{"formula": "Tl3VSe4", "sg": "I-43m", "xc": "G0W0 with spin-orbit coupling", "calculated energy band gap [eV]": 2.4}
{"formula": "Na4MgSi2Se6", "sg": "C2", "measured": "band gap 2.85 eV (UV-vis-NIR diffuse reflectance)", "xc": "HSE06 hybrid DFT", "calculated energy band gap [eV]": 3.8}
{"formula": "Y16CoW7O48", "sg": "P1", "xc": "r2SCAN0", "calculated energy band gap [eV]": 3.6}
{"formula": "Sc2Ti2O7", "sg": "C2/m", "xc": "HSE06 hybrid DFT", "calculated energy band gap [eV]": 3.6}
{"formula": "tetragonal BaO2", "sg": "I4/mmm", "xc": "PBE0", "calculated energy band gap [eV]": 4.5}
{"formula": "Ti4SnO10", "sg": "P42/mnm", "xc": "HSE06 hybrid DFT", "calculated energy band gap [eV]": 3.5}
{"formula": "TiTa8W2", "sg": "C2/m", "xc": "DFT (PBEsol)", "calculated energy band gap [eV]": 0.0}
{"formula": "C3O2S2F4", "sg": "P21/c", "xc": "DD-RSH-CAM", "calculated energy band gap [eV]": 7.5}
{"formula": "YNiGa5", "sg": "P4/mmm", "xc": "r2SCAN meta-GGA", "calculated energy band gap [eV]": 0.0}
{"formula": "Sc7NbV8O32", "sg": "C2", "xc": "r2SCAN meta-GGA", "calculated energy band gap [eV]": 0.4}
{"formula": "Sr3Ga2N4", "sg": "C2/c", "xc": "HSE06 hybrid DFT", "calculated energy band gap [eV]": 2.8}
{"formula": "YMoN3", "sg": "C2/c", "xc": "HSE06 hybrid DFT", "calculated energy band gap [eV]": 3.0}
{"formula": "Ba3ZnON2", "sg": "P4/mmm", "xc": "G0W0 with spin-orbit coupling", "calculated energy band gap [eV]": 1.3}
{"formula": "β-As2Te3", "measured": "As2Te3 (monoclinic, C2/m): band gap 1.0 eV (0 K)", "xc": "QSGW", "calculated energy band gap [eV]": 0.3}
{"formula": "Gd8Lu7GaO24", "sg": "P-1", "xc": "HSE06 hybrid DFT", "calculated energy band gap [eV]": 5.8}
{"formula": "AgIn3As2Se2", "sg": "P-4m2", "xc": "QSGW", "calculated energy band gap [eV]": 0.8}